Simulation summary

MACE-MPA-0 (machine-learned potential) gives hexagonal HfAl (P$\bar{6}$m2) a formation energy from the elements of -0.22 eV per atom. Experiment gives HfAl (Cmcm) a formation enthalpy of -79.79 kJ/mol, or -0.4135 eV/atom (direct synthesis calorimetry).
r²SCAN predicts that rhombohedral HfTiO$_2$ (R$\bar{3}$m) (remark: doubtful: it includes the strain energy of another functional's geometry) has a formation energy from the elements of -2.40 eV per atom.